Calculated properties

In the lab, ZrO2 (Fm-3m) shows a band gap of 5.8 eV (cubic fluorite, indirect).
Q: What does GW (G0W0@PBE) give for cubic zirconia?
A: The calculated energy gap is 4.77 eV.

Task: estimate the r²SCAN result for As1 Li1 Mn1 (space group P4/nmm).
Answer: calculated energy gap 0.00 eV

Q: What does r2SCAN+rVV10 give for H4GaNF4 (space group I4/mcm)?
A: The calculated energy gap is 5.98 eV.

Task: estimate the HSE06 result for Ag1 Cl2 Cu1 (space group P3m1) (+3.6% biaxial strain in the (0001) plane, other dimensions held).
Answer: calculated energy gap 2.07 eV

Task: estimate the PBEsol result for Bi1 K1 Li6 O6 (space group R-3m) (+1.5% uniaxial strain along [1-100], other dimensions held).
Answer: calculated energy gap 1.48 eV

Task: estimate the optB86b-vdW result for Ge1 O2 Zn1 (space group Pmma).
Answer: calculated energy gap 0.19 eV

Measurements on WS2 (P63/mmc) find a band gap of 1.35 eV (2H).
Q: What does HSE06@PBE give for tungstenite (tungsten disulfide) (space group P6<sub>3</sub>/mmc)?
A: The calculated energy gap is 1.46 eV.

Q: What does RPBE give for PbCdSeTe (space group R3m) (-0.5% biaxial strain in the (0001) plane)?
A: The calculated energy gap is 0.25 eV.

As measured, unstrained AlSb (sphalerite, F-43m) has a band gap of 1.6 eV (298 K).
Task: estimate the LDA result for aluminum antimonide (-4.5% biaxial strain in the (001) plane, other dimensions held).
Answer: calculated energy gap 0.78 eV

Task: estimate the LDA result for In1 Li2 Rh1 (space group F-43m).
Answer: calculated energy gap 0.00 eV

Experiment gives Ga2 Th1 (phase not stated) a band gap of 0 eV (a metal, no gap).
Q: What does LDA give for Ga2 Th1 (space group P6/mmm)?
A: The calculated energy gap is 0.00 eV.

Task: estimate the RPBE result for C1 Pb1 Si1 Sn1 (space group P3m1).
Answer: calculated energy gap 0.00 eV

In the lab, Si0.5Ge0.5 (alloy, amorphous) shows an optical gap of 1.43 eV (film, hydrogenated a-Si,Ge:H, about 50 at.% Ge, magnetron sputtered, Tauc plot).
Q: What does PBE give for ordered Si<sub>0.5</sub>Ge<sub>0.5</sub> (space group Cm) (+1.5% shear strain between [001] and [010])?
A: The calculated energy gap is 0.45 eV.

In experiments on BN (P-6m2), the optical gap is 6.04 eV (deep-UV cryogenic micro-photoluminescence of the exciton).
Q: What does vdW-DF-C09 give for boron nitride (space group P-6m2)?
A: The calculated energy gap is 4.13 eV.

Q: What does PBEsol give for PtNi2Sn (space group Fm-3m)?
A: The calculated energy gap is 0.00 eV.

Task: estimate the LDA result for O5 Ti1 W1 (space group I4mm) (at 8 GPa).
Answer: calculated energy gap 0.75 eV

Task: estimate the rev-vdW-DF2 result for C1 Ge1 Si1 Sn1 (space group Pm) (-1.5% biaxial strain in the (010) plane).
Answer: calculated energy gap 0.00 eV

Task: estimate the LDA result for C1 Si1 Sn2 (space group P-4m2).
Answer: calculated energy gap 0.00 eV

As measured, W0.5Mo0.5S2 (alloy, P63/mmc) at ambient pressure has a band gap of 1.4 eV (photoluminescence at ambient conditions).
Q: What does HSE06 give for ordered W<sub>0.5</sub>Mo<sub>0.5</sub>S<sub>2</sub> (space group Pmma) (at 1 GPa)?
A: The calculated energy gap is 1.26 eV.

Task: estimate the PBE result for Ga2 Pt1 Zn1 (space group P-3m1).
Answer: calculated energy gap 0.00 eV

Task: estimate the HSE06@PBE result for ordered Si<sub>0.25</sub>Ge<sub>0.75</sub>O<sub>2</sub> (space group Immm).
Answer: calculated energy gap 3.93 eV

Experimentally, MgGeN2 (Pna21) has a band gap of 4.28 eV (film, optical transmittance).
Task: estimate the HSE06 result for magnesium germanium nitride (space group P2<sub>1</sub>/c) (+2% biaxial strain in the (010) plane).
Answer: calculated energy gap 3.59 eV

Task: estimate the LAK result for Au4SnSb (space group R3).
Answer: calculated energy gap 0.00 eV

Q: What does PBEsol give for AgAlPt3O8 (space group R3m)?
A: The calculated energy gap is 1.05 eV.